Computed values

Formula	Symmetry	System	measured	Functional	Remark	Result
Y₁₂Co₆Si (yttrium cobalt silicide)	Im3̄	(110) face	-	r2SCAN meta-GGA	-	work function 3.3 eV
Ni₂MnTe₃ (nickel manganese telluride)	P2₁/m	-	-	r²SCAN+rVV10	-	volume 22 Å³/atom
YAgTe2	R-3m	neutral Ag vacancy, Ag-rich	-	r²SCAN+rVV10	-	defect formation energy 0.1 eV
Fe3Rh3Ge2	Pmmm	-	-	r2SCAN meta-GGA	-	bulk modulus 199 GPa
LiCuIrO₄ (lithium copper iridium oxide)	Imma	(101) face	-	r2SCAN meta-GGA	-	adsorption energy of H2O by r2SCAN -1.32 eV; adsorption energy of NH3 by r2SCAN -1.67 eV; adsorption energy of H2O less that of NH3 by r2SCAN 0.344 eV
BaCdSe2	Pnma	(212) surface	-	r²SCAN+rVV10	-	ionization energy 4.8 eV
Ba2GaGeP	P21/m	-	-	r2SCAN meta-GGA	-	calculated band gap 0.2 eV
LiSr₂NH₂	Pnma	-	-	r2SCAN meta-GGA	-	density 3.27 g/cm³; energy above competing phases 46 meV/atom; cohesive energy 3.06 eV/atom
Ir8As23Se	Pm	(010) surface	-	r2SCAN meta-GGA	-	surface energy 1.0 J/m2
Hf₄ZrN₅ (hafnium zirconium nitride)	I4/m	(001) face	-	RPBE	on (001), O next to Hf, H to N	energy of H2O's fragments side by side in RPBE -0.57 eV
zinc orthosilicate phase IV	-	-	-	r2SCAN meta-GGA	with most of the surface rearranged	elongation of the equilibrium shape 1.18; flatness of the equilibrium shape 1.24; share of the equilibrium shape on its main form of face 30 %; mean surface energy of the equilibrium shape 0.94 J/m²; formation energy of a 5 nm particle -2.127 eV per atom; sphericity of the equilibrium shape 0.892
In₂Te₂Se	Cc	-	-	r2SCAN meta-GGA	-	electronic permittivity by r2SCAN 8.08
Sc₄V₂₃NiGe₂₄ (scandium vanadium nickel germanide)	C2	-	-	r2SCAN meta-GGA	-	net moment 0.0 μB/atom
Mn14FeGa	Cmmm	-	-	r2SCAN meta-GGA	-	volume 14 Å³/atom
Mg₂ZnBN₃	P6₃/mmc	neutral nitrogen monovacancy, N-rich	-	r2SCAN meta-GGA	-	defect formation energy 3.3 eV
DyTiGe (dysprosium titanium germanide)	P4/nmm	-	ordered moment 9.4 μB (for Dy, give or take 0.2, at 2 K, by neutron diffraction, on a powder)	r2SCAN meta-GGA	4f moments left out	largest atomic moment 0.74 μB; magnetisation 0.09 T; size of the spin polarisation at Fermi level 31 %; lead of parallel spins over the best other order 6 meV per magnetic atom